rev-vdW-DF2 predicts that SnPt2S2Se4 in P3m1 has a V/N of 21.6 Å3/atom. r2SCAN gives Be2SnGePAs3 in P1 an average electron effective mass of 0.33 m_e. PET-OMat-S (machine-learned potential) gives calcium ferrite-type CaAl2O4 in Pnma, no. 62 (-3% equibiaxial strain in (001)) a strain energy of 21.62 meV per atom and an average in-plane normal stress (+ tensile, − compressive) of -12.47 GPa. OFR2 gives W2Se in C2/m, no. 12 a density of states within about 0.4 eV of the Fermi energy of 0.591 states/eV per atom. r2SCAN gives Hg6S2SeTe3 in C2/m, no. 12 (at the lattice parameters of Pb6S2SeTe3) an average distance from each atom to its closest neighbor of 2.888 Å and an average distance from the Hg site to its 6 nearest neighbors of 3.147 Å. r²SCAN+D3(BJ) predicts that SnNb2SSe5 in P3m1, no. 156 has a density of states within about 0.2 eV of the Fermi energy of 0.509 states/eV per atom. PBEsol gives IrRuRh4Ni2Al8 in Imm2 a V/N of 13.0 Å3/atom. PET-OMAD-S (machine-learned potential) gives GaInLa in P63/mmc, no. 194 (remark: without LO-TO splitting) an ω_max(Γ) of 185 cm-1. PBEsol gives Hg2Pb2S3Te in Amm2, no. 38 (remark: doubtful: the gap is so narrow that the bands may be inverted) a hole effective mass mh* harmonically averaged over directions of 1.124 m_e. r2SCAN gives SnAg4GeSe2Te4 in Cm, no. 8 a density ρ of 5.869 g/cm^3, an average distance from each atom to its closest neighbor of 2.616 Å, a unit-cell parameter a of 7.597 Å, a cell length b of 13.39 Å, a length of lattice vector c of 7.181 Å and a β (conventional cell) of 90.47 °. PBEsol gives L21 Pd2MnSb a lowest zone-center optical phonon frequency (negative if imaginary) of 99.13 cm-1. r2SCAN predicts that CaUO4 in R-3m, no. 166 (remark: doubtful: two programs disagree under PBEsol) has an average electron effective mass of 3.34 m_e. HSE06 gives TiSr3GeO7 in I4mm, no. 107 a ΔHf of -2.81 eV/atom. r²SCAN-L gives Cs2Sc2Bi2S in I4/mmm a density of states within about 0.2 eV of the Fermi energy of 0.277 states/eV per atom. MS0 predicts that GaPbAg2La4 in R-3m, no. 166 has a density of states within about 0.2 eV of the Fermi energy of 1.022 states/eV per atom. WC gives CuMn2Hf in P4/mmm, no. 123 a calculated energy band gap of 0.00 eV. PET-OMat-S (machine-learned potential) predicts that Ca2LiGa3Al4 in P-4m2 has a lowest zone-center optical phonon frequency (negative if imaginary) of 62.44 cm-1. HSE06 gives HfSSe in P63mc, no. 186 (under uniaxial strain of +1.5% in the [1-100] direction, other dimensions fixed) a calculated energy band gap of 1.66 eV. PET-OMat-S (machine-learned potential) gives In5GaAs3Sb3 in Pmm2, no. 25 (+2.4% axial strain in the [100] direction) a V/N of 32.2 Å3/atom. r2SCAN gives Pt4Fe5 in I4/mmm, no. 139 (AFM stacking of FM (001) layers) (remark: doubtful: it includes the strain energy of another functional's geometry) a ΔE relative to the FM-initialized calculation of 265.3 meV per Fe atom. r2SCAN gives ZnNa2SiS4 in Pc, no. 7 a density ρ of 2.505 g/cm^3, an average distance from each atom to its closest neighbor of 2.303 Å, a unit-cell parameter a of 6.226 Å, a cell length b of 6.329 Å, a length of lattice vector c of 10.93 Å and a β (conventional cell) of 124.5 °. PET-OMat-S (machine-learned potential) predicts that lutetium dodecaboride (LuB12) in Fm-3m, no. 225 (remark: without LO-TO splitting) has an ω_max(Γ) of 1047 cm-1. In the lab, LuB12 (Fm-3m) shows a highest zone-centre phonon of 1060 cm⁻¹ (single crystal, Raman scattering). PBEsol+U gives RuTiZrPb3O9 in Amm2, no. 38 (+2.4% equibiaxial strain in (100)) a density of states within about 0.4 eV of the Fermi energy of 0.229 states/eV per atom, a spin polarization around the Fermi energy of -33.15 % and a maximum spin magnetic moment on a single atom of 1.169 μ_B. EV93 gives carbon dioxide-III (under 1 GPa pressure) an average electron effective mass of 0.75 m_e. HSE06 predicts that GaPtV in Cmcm, no. 63 (-3% axial strain in the [010] direction) has a total magnetic moment per atom of 0.00 μB/atom. HSEsol gives Ni5PtCoFe in Pmm2, no. 25 a density of states within about 0.2 eV of the Fermi energy of 0.330 states/eV per atom, a spin polarization around the Fermi energy of -46.67 % and a maximum spin magnetic moment on a single atom of 3.351 μ_B. r2SCAN gives HfGaIr2 in Fm-3m a density of states within about 0.2 eV of the Fermi energy of 0.991 states/eV per atom and a mean Fermi velocity ⟨vF⟩ of 2.736 10⁵ m/s. r²SCAN+SOC predicts that Sn2InAuNi8 in P3m1, no. 156 has a density of states within about 0.4 eV of the Fermi energy of 0.823 states/eV per atom. r2SCAN predicts that Co4Y2SiGe in Amm2, no. 38 (magnetic ordering: ferromagnetic) (remark: doubtful) has a V/N of 15.8 Å3/atom. SevenNet-0 (machine-learned potential) gives YLaO2Te in I4mm, no. 107 a single-crystal elastic constant C44 of 13.63 GPa, a ν_VRH of 0.324, a polycrystalline longitudinal sound velocity of 4.046 km/s, a transverse wave speed cT in a polycrystalline solid of 2.064 km/s and a Debye temperature from elastic wave velocities of 249.1 K. r²SCAN+rVV10 predicts that HfVS3Te in P3m1 (-3% biaxial strain in the (0001) plane) has a unit-cell parameter a of 3.463 Å, a length of lattice vector c of 12.48 Å, a density ρ of 5.805 g/cm^3, an average distance from each atom to its closest neighbor of 2.494 Å, a shortest Te–neighbor distance in the first coordination shell of 2.784 Å and a d_max from Te to its first coordination shell of 2.784 Å. PBEsol predicts that RhPt5Ru4 in P4/mmm has a V/N of 14.2 Å3/atom.